C16H14 (P21): theory against experiment

Volume: calculated: r2SCAN+rVV10 8.98 Å³/atom | expt.: 9.25 Å³/atom (100 K, diffraction)